DFT results

compound, space group, system, experiment, theory, theoretical band gap [eV]
HfSi4Ti, Amm2, "-3.6% biaxial strain in the (010) plane, other dimensions held", -, DFT (PBE), 0.0
CdGa2O4, R3m, +4.5% shear strain between [1-100] and [0001], "unstrained CdGa2O4 (Fd-3m): band gap 3.5 eV (powder, diffuse reflectance)", HSE06@PBE, 3.0
MoReS8W2, Pmm2, on the lattice of W2MoReSe8, -, r2SCAN+rVV10, 0.0
Ca2SnGeF8, P4mm, at 1 GPa, -, DFT-LDA, 3.4